Simulation summary

When SnGeSi<sub>2</sub>O<sub>8</sub> (Pmmm, No. 47) is calculated with PBE+D3 (remark: doubtful: it includes the strain energy of another functional's geometry), the total energy with respect to the Immm-ordered phase is 15.65 meV/atom.

When ScGa2AlN4 (P-42m) is calculated with GW (G0W0 from PBE), the calculated band-gap energy is 3.7 eV.

When NiPt (R-3m, No. 166) is calculated with DFT-LDA, the volume is 13 A^3/atom.

When Mn<sub>2</sub>Co<sub>3</sub>Pt<sub>3</sub> (Pmm2, No. 25) is calculated with PET-OMat-S (machine-learned potential), the Hill shear modulus is 80.66 GPa, the polycrystalline Young's modulus (Hill) is 185.2 GPa, the Poisson's ratio (Hill) is 0.148, the polycrystalline longitudinal elastic wave velocity v<sub>l</sub> is 3.761 km/s, the aggregate shear-wave velocity V<sub>S</sub> is 2.418 km/s and the Debye temperature Θ<sub>D</sub> from the average sound velocity is 335.2 K.

We ran r2SCAN meta-GGA on kieserite-type MgH<sub>2</sub>SeO<sub>5</sub> and found that its volume is 11 A^3/atom.

We ran GGA-PBE on TaNbRu<sub>2</sub> (P4/mmm, No. 123) (+3% (100) biaxial strain) and found that its N(E) within ~0.2 eV of E<sub>F</sub> is 0.879 states/eV per atom.

When LaYCo<sub>4</sub>Cd<sub>4</sub>As<sub>4</sub> (Pm, No. 6) is calculated with r2SCAN meta-GGA (remark: doubtful: it includes the strain energy of another functional's geometry), the ΔH<sub>f</sub> is -0.2 eV/atom.

We ran WC on VRu<sub>2</sub>NiSi<sub>4</sub> (Pm, No. 6) and found that its calculated band-gap energy is 0.0 eV.

We ran GGA-PBE on In<sub>2</sub>GaAl<sub>3</sub>Sb<sub>6</sub> (Cm, No. 8) and found that its ΔH<sub>f</sub> is -0.1 eV/atom.

We ran HSE06@PBE on CsKSnCl6 (F-43m) (-2.4% uniaxial strain along [001]) and found that its calculated band-gap energy is 3.8 eV.

When PbSb<sub>2</sub>O<sub>6</sub> (R3, No. 146) is calculated with HSE06 hybrid DFT, the calculated direct band gap is 2.604 eV.

When Mg2CdCaSe4 (Cm) (+1% biaxial strain in the (001) plane) is calculated with PBE+D3, the calculated band-gap energy is 1.9 eV.

When ZrGe<sub>3</sub>O<sub>8</sub> (C222, No. 21) (constrained to the ZrTi<sub>3</sub>O<sub>8</sub> lattice) is calculated with HSE06 hybrid DFT, the calculated band-gap energy is 3.5 eV.

We ran r2SCAN meta-GGA on CuCdVF6 (P-31c) and found that its maximum spin magnetic moment on a single atom is 2.040 Bohr magnetons.

When Cd<sub>3</sub>Hg<sub>2</sub>Te<sub>5</sub> (R3m, No. 160) is calculated with PET-OMat-S (machine-learned potential), the volume is 37 A^3/atom.

We ran r2SCAN meta-GGA on FeNiH<sub>4</sub> (Cmmm, No. 65) and found that its calculated band-gap energy is 0.0 eV.

When SnGeO<sub>4</sub> (I4<sub>1</sub>md, No. 109) is calculated with SevenNet-0 (machine-learned potential), the volume is 11 A^3/atom.

We ran r2SCAN meta-GGA on AgAl (R-3m) (started as R-3m) and found that its N(E) within ~0.2 eV of E<sub>F</sub> is 0.252 states/eV per atom and its ΔE relative to Cmmm is -67.24 meV/atom.

When rhombohedral Sb (R-3m, No. 166) (-2.4% (0001) biaxial strain) is calculated with GGA-PBEsol (remark: doubtful: the k-mesh, or the interpolation on it, may be too coarse), the N(E) within ~0.2 eV of E<sub>F</sub> is 0.189 states/eV per atom.

We ran GGA-PBE on ZrS2 (Fm-3m) and found that its volume is 20 A^3/atom.

When TiTaMo<sub>6</sub> (P4/mmm, No. 123) (external pressure of 6 GPa) is calculated with GGA-PBE, the volume is 16 A^3/atom.

When Fe<sub>3</sub>Co<sub>3</sub>S<sub>8</sub> (R-3m, No. 166) (+3% (0001) biaxial strain) is calculated with WC, the net magnetic moment μ is 0.2 μB per atom.

We ran vdW-DF-cx on Pt<sub>3</sub>NiGe<sub>2</sub>Si<sub>2</sub> (Pm, No. 6) (under uniaxial strain of +1.2% in the [001] direction) and found that its N(E) within ~0.4 eV of E<sub>F</sub> is 0.298 states/eV per atom.

When face-centered cubic Ru is calculated with DFT-LDA, the C<sub>44</sub> is 286.1 GPa, the Poisson's ratio (Hill) is 0.250, the polycrystalline longitudinal elastic wave velocity v<sub>l</sub> is 7.140 km/s, the aggregate shear-wave velocity V<sub>S</sub> is 4.122 km/s and the Debye temperature Θ<sub>D</sub> from the average sound velocity is 577.3 K. When Ru (P63/mmc) is measured, the transverse speed of sound is 3.93 km/s (single crystal, 295 K). When Ru (hcp, P63/mmc) is measured, the Poisson's ratio is 0.25 (298 K, annealed) and the longitudinal speed of sound is 6530 m/s, or 6.53 km/s (293 K). When Ru (hexagonal, P63/mmc) is measured, the Debye temperature is 600 K (approximate).

We ran GGA-PBE on W<sub>2</sub>MoGeSi<sub>5</sub> (Cm, No. 8) (under uniaxial strain of -1% in the [010] direction) and found that its distance from molybdenum to the furthest atom in its first coordination sphere is 2.705 Å and its mean lateral strain ε<sub>lat</sub> is 0.151 %.

When Pb3HfNb2O9 (Cmmm) is calculated with r2SCAN meta-GGA, the ΔH<sub>f</sub> is -2.4 eV/atom.

When marcasite-type FeP<sub>2</sub> (Pnnm, No. 58) is calculated with GW (G0W0 from PBE), the calculated band-gap energy is 0.5 eV. In experiments on FeP2 (Pnnm), the band gap is 0.37 eV.

When WMo<sub>3</sub>S<sub>8</sub> (Pmm2, No. 25) is calculated with GFN1-xTB (tight binding) (remark: doubtful: it relaxed to a cell whose proportions differ from the given one's by over 8%), the volume is 18 A^3/atom.

When CuGaS<sub>2</sub> (P3m1, No. 156) is calculated with WC (remark: doubtful: it includes the strain energy of another functional's geometry), the ΔH<sub>f</sub> is -0.5 eV/atom.

We ran GGA-PBEsol on Li<sub>8</sub>SnO<sub>6</sub> (R-3, No. 148) and found that its lattice parameter along the a axis is 5.457 Å, its c is 15.28 Å, its density ρ is 3.418 g/cm³ and its average nearest-neighbor distance ⟨d<sub>NN</sub>⟩ is 1.922 Å. When it is measured, a = 5.464, c = 15.267 Å (diffraction).

When LiPtIn<sub>2</sub> (Fm-3m, No. 225) is calculated with PET-MAD-S 1.6 (machine-learned potential), the Hill shear modulus is 33.41 GPa, the polycrystalline Young's modulus (Hill) is 88.82 GPa, the C<sub>11</sub> is 102.3 GPa, the C<sub>12</sub> is 78.86 GPa, the C<sub>44</sub> is 65.12 GPa and the Poisson's ratio (Hill) is 0.329.

When δ-MoN (P63mc) (+1.2% biaxial strain in the (0001) plane) is calculated with GGA-PBE, the strain component in the direction normal to (0001) is -0.695 %.